DFT results

[r2SCAN meta-GGA] Mg3Ti5C2O4 in R-3m: mean atomic volume = 10.9 Å³ per atom
[r²SCAN+rVV10] MgAl2S4 in C2/m: formation energy per atom = -1.38 eV/atom
[an independent-particle absorption spectrum (r²SCAN, shifted to HSE06's gap)] KAg3O2 in Fd-3m: ε_∞ (IPA) = 6.01, zero-frequency birefringence at the independent-particle level = 0.000, independent-particle refractive index in the long-wavelength limit = 2.45, polarization anisotropy of the absorption onset = 0.00 eV, calculated optical absorption edge minus bandgap = 0.29 eV
[HSE06 hybrid DFT] KC4N3 in P-1: calculated smallest direct gap = 5.11 eV
[r²SCAN, for the best-conducting or the mean polarisation] BaPtSn3 in I4mm: first plasmon energy E_p (best-conducting or mean polarisation) = 11.93 eV
[r2SCAN meta-GGA] DyAu2Al2 in P4/nmm: formation energy per atom = -0.78 eV/atom
[r2SCAN meta-GGA] matlockite (lead chlorofluoride): electronic contribution to the dielectric constant = 4.29, lowest optical phonon frequency at Γ = 43 cm^-1, highest optical phonon frequency for q → 0 including the nonanalytic term = 352 cm^-1, mean polar phonon frequency = 71 cm^-1
[r2SCAN meta-GGA] Ba5Ca3Nb9O27 in Cm: formation energy per atom = -3.06 eV/atom
[r2SCAN meta-GGA] CaTeF6 in P1: formation energy per atom = -2.96 eV/atom
[r²SCAN+rVV10] CsInBr3 in Fm-3m: calculated E_gap = 0.74 eV
[r2SCAN meta-GGA] Ru4Al2SiB2 in P4/mmm: mean atomic volume = 11.5 Å³ per atom
[r²SCAN+rVV10] B2S2O9 in C2: ε(0) = 5.0
[r²SCAN+D4] YSeCl in Pmmn: formation energy per atom = -2.41 eV/atom
[r2SCAN meta-GGA] Hf2BeSi in Pmn21: formation energy per atom = -0.66 eV/atom
[r2SCAN meta-GGA] AlWO4 in C2/m: mean atomic volume = 9.9 Å³ per atom [experiment: volume = 9.78 Å³/atom (diffraction)]
[r²SCAN+rVV10] NaTa3S6 in R32: mean atomic volume = 21.0 Å³ per atom
[the learned potential PET-MAD, at its own relaxed structure and not DFT's] CaHfTaN3 in P3m1: volume V after geometry optimisation with a machine-learned force field = 11.97 Å³ per atom, MLFF-predicted E_form after MLFF relaxation = -1.592 eV/atom, MLIP energy above competing phases (MLIP-relaxed structures) = 60 meV per atom
[r²SCAN+rVV10] CsTlRe2O8 in R-3: total magnetic moment per atom = 0.00 μB per atom
[r2SCAN meta-GGA] CsNaHfF6 in F-43m: formation energy per atom = -3.66 eV/atom
[r2SCAN meta-GGA] Nb3Be2 in P4/mbm: total magnetic moment per atom = 0.00 μB per atom
[DFT (PBEsol)] CeRh3B in Pm-3m: formation energy per atom = -0.73 eV/atom
[r2SCAN meta-GGA] NaSn2As3 in P-3m1: mass density = 5.54 g/cm³, energy above the convex hull of competing phases = 100 meV per atom, cohesive energy = 2.86 eV/atom, DOS at E_F = 0.53 per eV per atom
[r2SCAN meta-GGA] Li2MgAl in F-43m: mass density = 1.48 g/cm³, energy above the convex hull of competing phases = 26 meV per atom, DOS at E_F = 0.29 per eV per atom
[r²SCAN+rVV10] LuSi3 in Cmcm: total magnetic moment per atom = 0.00 μB per atom